Computed values

Compound & Symmetry & System & Method & Remark & Result & experiment \\
\hline
tetragonal Al$_2$CoNi & #123 & - & DFT-r2SCAN & - & density of states within about 0.2 eV of the Fermi level 0.502 states/eV per atom; mean Fermi velocity 4.102 10⁵ m/s & - \\
Sr2PdLiAs2 & P-6m2 & -1% uniaxial strain along [010] & DFT-r2SCAN & - & density of states within about 0.2 eV of the Fermi level 0.440 states/eV per atom; energy relative to the unstrained cell 0.861 meV/atom; uniaxial stress, positive in tension -1.076 GPa & - \\
tetragonal GaGe$_3$Ir$_4$La$_2$ & #115 & on the lattice of La2Ir4GaSi3 & DFT-r2SCAN & - & density of states within about 0.2 eV of the Fermi level 0.563 states/eV per atom & - \\
L10 NiPt & - & -1.2% biaxial strain in the (100) plane & DFT-HSE06 & - & density of states within about 0.2 eV of the Fermi level 0.362 states/eV per atom; spin polarisation near the Fermi level -40.13 %; largest spin moment on one atom 1.272 μB; energy relative to the unstrained cell 5.091 meV/atom; mean in-plane stress, positive in tension -5.085 GPa & unstrained Ni0.5Pt0.5 (alloy, Fm-3m): ordered moment 0.28 μB (for Ni, magnetic diffuse neutron scattering) \\
In3B2P5 & P4/mmm & - & WC & - & density of states within about 0.2 eV of the Fermi level 0.354 states/eV per atom & - \\
cubic Ba$_3$BiO & #221 & - & DFT-HSE06 & - & density of states within about 0.2 eV of the Fermi level 0.486 states/eV per atom & - \\
tetragonal Ga$_2$OSi & #122 & - & DFT-PBEsol & - & density of states within about 0.2 eV of the Fermi level 0.065 states/eV per atom & - \\
tetragonal Fe$_5$NiPd$_3$Pt & #99 & - & SOGGA & - & density of states within about 0.2 eV of the Fermi level 0.698 states/eV per atom; spin polarisation near the Fermi level -54.29 %; largest spin moment on one atom 2.884 μB & - \\
L12 Co$_3$Ti & - & +1.5% uniaxial strain along [111], other dimensions held & DFT-PBEsol & doubtful & density of states within about 0.2 eV of the Fermi level 1.254 states/eV per atom; spin polarisation near the Fermi level -53.57 %; uniaxial stress, positive in tension 5.019 GPa & - \\
tetragonal Al$_2$Ga$_2$Yb & #139 & - & DFT-r2SCAN & doubtful: two programs disagree under PBEsol & density of states within about 0.2 eV of the Fermi level 0.267 states/eV per atom & - \\
orthorhombic BaPt$_2$Sn$_6$Sr & #38 & - & DFT-PBEsol & doubtful & density of states within about 0.2 eV of the Fermi level 0.404 states/eV per atom & - \\
hexagonal ordered Ta$_{0.5}$Nb$_{0.5}$Pd$_3$ & #187 & +2% biaxial strain in the (11-20) plane, other dimensions held & DFT-HSE06 & - & density of states within about 0.2 eV of the Fermi level 0.392 states/eV per atom & - \\
tetragonal CrRh$_6$Ru & #123 & - & WC & - & density of states within about 0.2 eV of the Fermi level 1.126 states/eV per atom; spin polarisation near the Fermi level 12.41 %; largest spin moment on one atom 1.797 μB & - \\
monoclinic CuNiPd$_2$Sn$_4$ & #12 & +2.4% uniaxial strain along [001] & DFT-HSE06 & - & density of states within about 0.2 eV of the Fermi level 0.330 states/eV per atom; energy relative to the unstrained cell 1.607 meV/atom; uniaxial stress, positive in tension 0.973 GPa & - \\
trigonal CoNiP$_4$V$_2$ & #164 & - & DFT-PBEsol & - & density of states within about 0.2 eV of the Fermi level 0.520 states/eV per atom & - \\
B11 TiAu & P4/nmm & +3% biaxial strain in the (110) plane & r2SCAN+rVV10 & - & density of states within about 0.2 eV of the Fermi level 0.518 states/eV per atom; mean Fermi velocity 4.194 10⁵ m/s & - \\
HfNi4Zn2Ge & P4/mmm & - & PBEsol+SOC & - & density of states within about 0.2 eV of the Fermi level 0.598 states/eV per atom & - \\
orthorhombic CoScZn & #74 & -2% biaxial strain in the (100) plane & DFT-PBEsol & - & density of states within about 0.2 eV of the Fermi level 0.760 states/eV per atom; energy relative to the unstrained cell 8.258 meV/atom; mean in-plane stress, positive in tension -4.646 GPa & - \\
1T-TiTe2 & P-3m1 & - & rVV10 & - & density of states within about 0.2 eV of the Fermi level 0.525 states/eV per atom; mean Fermi velocity 3.718 10⁵ m/s & - \\
Cu3In2Sn3 & R-3m & - & DFT-r2SCAN & - & density of states within about 0.2 eV of the Fermi level 0.322 states/eV per atom & - \\
Ir2Cu3Al3 & P3m1 & +0.5% biaxial strain in the (0001) plane & DFT-PBEsol & - & density of states within about 0.2 eV of the Fermi level 0.330 states/eV per atom; energy relative to the unstrained cell 0.429 meV/atom & - \\
tetragonal ordered BaIn$_{2.5}$Al$_{1.5}$ & #115 & - & DFT-PBEsol & doubtful & density of states within about 0.2 eV of the Fermi level 0.283 states/eV per atom & - \\
monoclinic C$_4$NbTaV$_2$ & #12 & - & DFT-r2SCAN & - & density of states within about 0.2 eV of the Fermi level 0.414 states/eV per atom & - \\
orthorhombic B$_3$Mn$_2$ & #63 & no spin & DFT-r2SCAN & - & density of states within about 0.2 eV of the Fermi level 1.007 states/eV per atom & - \\